Measurements on Tl2Te3 (Cc) find a volume of 32.91 Å³/atom (diffraction). Within LAK, dithallium tritelluride (Cc, No. 9) is found to have an atomic volume of 41.8 Å3/atom.